Calculated properties

crystal; space group; system; functional; theoretical minimum vertical band gap [eV]; measured
MgO3Zn2; I-4m2, tetragonal; -; B3LYP; 3.592; MgO3Zn2 (alloy, P63mc): band gap 3.99 eV (film, optical transmission)
NaCl-type calcium sulfide; -; uniaxial strain ε = +1% along [001]; PBE+D4; 3.125; unstrained CaS (NaCl structure, Fm-3m): smallest direct gap 5.34 eV (2 K, at X)
calcium carbide; I4/mmm, tetragonal; pressurized to 15 GPa; GW (G₀W₀@PBE); 3.350; -
AsKZn; P-6m2, hexagonal; -; SCAN; 0.722; -